DFT results

formula; symmetry; case; method; remark; result; measured
LaScAg2O4; P2/m; 1 + 1 superlattice; DFT-r2SCAN; doubtful; hole effective mass m_h* harmonically averaged over directions 0.940 m_0; -
3R-MoSSe; R3m; -; PBE+D3(BJ); -; formation energy per atom -0.84 eV atom⁻¹; -
Ge₂MoSi₂W; P4mm; 2/2 superlattice; DFT-PBE; -; volume 14.5 A^3/atom; -
N₂SrZn₂; P3̄m1; -; GLLB-SC; -; hole effective mass m_h* harmonically averaged over directions 0.365 m_0; -
La2SbF2Br; P4mm; -; SevenNet-0 (machine-learned potential); doubtful: it relaxed to a cell whose proportions differ from the given one's by over 8%; "elastic tensor component C11 95.06 GPa; elastic tensor component C12 39.05 GPa; elastic tensor component C13 54.80 GPa; elastic tensor component C33 92.32 GPa; elastic tensor component C44 0.09 GPa; highest Γ-point phonon frequency of the simulation cell 268.7 1/cm"; -
KLaTiRuO6; P4/mmm; 2 + 2 superlattice; DFT-PBEsol; doubtful; magnetic moment 0.16 Bohr magnetons per atom; -
C (carbon); -; freestanding sheet; DFT (LDA); -; calculated bandgap 0.00 eV; -
rutile titanium dioxide; -; -; PET-OMat-S (machine-learned potential); -; volume 10.7 A^3/atom; volume = 10.40 Å³/atom (diffraction)
NbRe₂Ti; C2/m; -; DFT-PBEsol; -; volume 15.3 A^3/atom; -
AsGaInP; Pmm2; 1/1 superlattice; PBEsol+D3(BJ); -; incompressibility 72 GPa; -
IrMo₂Nb₂PtW₂; P1; 4/4 superlattice; DFT (LDA); -; electronic density of states near the Fermi level (within about 0.4 eV) 0.980 states/eV per atom; -
NTaW; R3̄m; 2/2 superlattice; PET-OMat-S (machine-learned potential); -; "Voigt–Reuss–Hill shear modulus 70.46 GPa; E_Hill 194.6 GPa; elastic tensor component C11 373.7 GPa; elastic tensor component C12 226.0 GPa; elastic tensor component C13 230.2 GPa; elastic tensor component C33 334.2 GPa"; -